Simulation summary

Nb4Pt3Rh in Pmmm by PET-OMat-S (machine-learned potential) => bulk modulus 218 GPa
Cu3PSe4 in No. 31, (001) in-plane biaxial strain of -3%, no out-of-plane cell relaxation by GGA-PBEsol => calculated smallest direct gap 0.218 eV [measured: Cu3PSe4 (Pmn21): optical gap 1.4 eV (at room temperature, by diffuse reflectance, on a powder)]
LaTi2B2 in I4/mmm by PET-OMat-S (machine-learned potential) => volume 17.1 Å³ per atom
Nb2Fe3 in No. 139 by PET-OMat-S (machine-learned potential) => elastic constant C44 56.11 GPa, Poisson's ratio (Hill average) 0.360, longitudinal speed of sound in a polycrystal 5.346 km/s, transverse speed of sound in a polycrystal 2.497 km/s, elastic Debye temperature 347.1 K
Mg3ZnIn2P2N8 in No. 1 by HSE (remark: doubtful) => hole mass (harmonic mean over directions) 1.294 m_e
Li2SiSe3 in No. 9 by r²SCAN => volume 22.8 Å³ per atom
LaAg2GeSb in No. 129 by PBEsol+SOC => density of states within about 0.2 eV of the Fermi level 0.179 states/eV per atom
C16H10ZnN4O2 in No. 2, uniaxial strain ∥ [100]: -1.2% by HSE06+D3 => calculated band gap 3.47 eV
Sc2Ru3Co in No. 166, uniaxial strain ∥ [0001]: +2% by GGA-PBEsol => net magnetic moment 0.06 μB per atom
BaTiAs2 in No. 63 by MACE-MPA-0+D3(BJ) (machine-learned potential) => formation energy -0.89 eV per atom
LiLuNiGe in F-43m, on the lattice of LiLuNiSi by GGA-PBEsol => calculated band gap 0.68 eV
orthorhombic SrCuO2 by r²SCAN => volume 13.5 Å³ per atom
Na2NiCrF7 in No. 74, (001) in-plane biaxial strain of -1.5%, no out-of-plane cell relaxation by r²SCAN => mean distance to the nearest neighbour 1.981 Å, shortest distance from Cr to its first shell of neighbours 1.898 Å, longest distance from Cr to its first shell of neighbours 1.928 Å
Li2CdSiSe2Te2 in No. 42 by MACE-MPA-0 (machine-learned potential) => bulk modulus 28 GPa
TaNb4Ru5 in P2/m by r²SCAN => calculated band gap 0.00 eV
TiPdAu in No. 107, uniaxial strain ∥ [110]: -3% by r²SCAN => calculated band gap 0.00 eV
ZnS in No. 186 by HSE06@PBE => calculated smallest direct gap 3.321 eV [measured: ZnS (zincblende, F-43m): band gap 3.7 eV (300 K)]
MnW3Co8 in P-4m2, on the lattice of NbW3Co8 by r²SCAN => density of states within about 0.4 eV of the Fermi level 0.959 states/eV per atom, spin polarisation near the Fermi level -40.94 %, largest spin moment on one atom 3.708 μB
Ti9In2GaN3 in No. 164 by GGA-PBEsol => density of states within about 0.4 eV of the Fermi level 1.085 states/eV per atom
Fr2NaLiSe2 in P-4m2 by MVS => hole mass (harmonic mean over directions) 1.131 m_e
Cd3HgS2Se2 in No. 160, under biaxial strain of +1.6% in the (11-20) plane by DFT-LDA (remark: doubtful: the gap is so narrow that the bands may be crossed or inverted) => calculated smallest direct gap 0.032 eV
Cd4SSe2Te in No. 123 by MACE-MPA-0 (machine-learned potential) => volume 24.5 Å³ per atom
In2GaSbN4 in No. 38 by r²SCAN => density of states within about 0.2 eV of the Fermi level 0.124 states/eV per atom
CsBrF2 in No. 166 by SCAN (remark: doubtful: it relaxed to a cell whose proportions differ from the given one's by over 8%) => calculated smallest direct gap 3.838 eV
Cs4Ca4AsPSb2 in No. 39, under 1.5 GPa by r²SCAN (remark: doubtful) => hole mass (harmonic mean over directions) 2.816 m_e
V2Ta5 in I4/mmm by MACE-MPA-0 (machine-learned potential) => lowest optical phonon at the zone centre (negative if imaginary) 35.24 cm⁻¹
NbW2MoSe8 in No. 156 by rVV10 (remark: without LO-TO splitting) => highest zone-center phonon frequency 322 cm⁻¹
SrAu3Ge in No. 129 by HSE => density of states within about 0.2 eV of the Fermi level 0.396 states/eV per atom
ScSb5Te9 in No. 156 by DFT-LDA (remark: doubtful: it includes the strain energy of another functional's geometry) => formation energy -0.28 eV per atom
RuP4 in C2221 by GGA-PBEsol => lowest optical phonon at the zone centre (negative if imaginary) 145.9 cm⁻¹, mean electronic relative permittivity 18.73, long-wavelength refractive index (mean over directions) 4.328
Hf4CrFe3 in No. 123 by GGA-PBEsol => volume 15.3 Å³ per atom
PbCdSn2S4 in I4/mmm by SCAN (remark: doubtful: it includes the strain energy of another functional's geometry) => formation energy -0.50 eV per atom